DFT results

KInBa2Br6 in R3, #146; HSE; volume: 43.5 Å^3/atom
Ba3SiO in Pm-3m, #221; GGA-PBEsol; volume: 30.1 Å^3/atom
In2Al3P4Sb in Imm2, #44; r²SCAN; volume: 24.1 Å^3/atom
SrLaAlO4 in I4mm, #107; WC; volume: 12.6 Å^3/atom
tetradymite-type Sb2SeTe2 in R-3m, #166; vdW-DF-cx; volume: 31.0 Å^3/atom; vs experimental value: volume = 30.32 Å³/atom (302 K, diffraction)
Sr2YScAu4Zn4 in C2/m, #12; HISS; volume: 22.7 Å^3/atom
MgHfTiO5 in Cmc21, #36, +2.4% (001) biaxial strain; r²SCAN; volume: 12.6 Å^3/atom
Cu4Zn2SnGeSe8 in C2, #5, at p = 1 GPa; GGA-PBEsol; volume: 21.8 Å^3/atom
Rb2Cu2STe in Amm2, #38; PET-OMAD-S (machine-learned potential); volume: 33.3 Å^3/atom
A15 Nb3Au, -2.4% (001) biaxial strain; SevenNet-l3i5 (machine-learned potential); volume: 17.7 Å^3/atom; vs experimental value: unstrained Nb3Au (Pm-3n): volume = 17.73 Å³/atom (diffraction)
SnTiO4 in Cc, #9; rigid-ion Morse (force field) (remark: doubtful); volume: 26.0 Å^3/atom
Ti5VSn2O2 in Amm2; r²SCAN; volume: 14.7 Å^3/atom
Ti4C2TeSe in P-6m2; r²SCAN; volume: 14.3 Å^3/atom
SnGeSSe3 in P21/m, #11, +3% (100) biaxial strain; r²SCAN+D3(BJ); volume: 24.6 Å^3/atom
RbReF6 in R-3m, #166; SevenNet-l3i5 (machine-learned potential); volume: 18.0 Å^3/atom
FeRh2Ga in P4/mmm, #123; r²SCAN+rVV10; volume: 13.3 Å^3/atom
Cs2LiLuI6 in P4/mmm, #123, ordered P4/mmm structure with 67% unlike-atom pairs; GGA-PBEsol; volume: 40.6 Å^3/atom
TiSnPtS6 in R3, #146; HSE06+D3; volume: 21.0 Å^3/atom
WNi7 in P-6m2, #187; PET-OMat-S (machine-learned potential); volume: 11.3 Å^3/atom
HgTe in P63/mmc, at 4 GPa; PET-MAD-S 1.6 (machine-learned potential); volume: 31.8 Å^3/atom; vs experimental value: HgTe (F-43m) at ambient pressure: volume = 33.85 Å³/atom (diffraction)
Cu8Al in I4/mmm, #139; rMS-RPBEl; volume: 11.8 Å^3/atom
In3Ga4P3Sb4 in R3m, #160, at p = 4 GPa; r²SCAN; volume: 25.9 Å^3/atom
2H-TaSe2, -3% [11-20] uniaxial strain; rVV10; volume: 22.7 Å^3/atom; vs experimental value: unstrained TaSe2 (P63/mmc): volume = 21.58 Å³/atom (diffraction)
YLu2TaO7 in Cmcm, +1.5% biaxial strain in the (001) plane; r²SCAN; volume: 13.1 Å^3/atom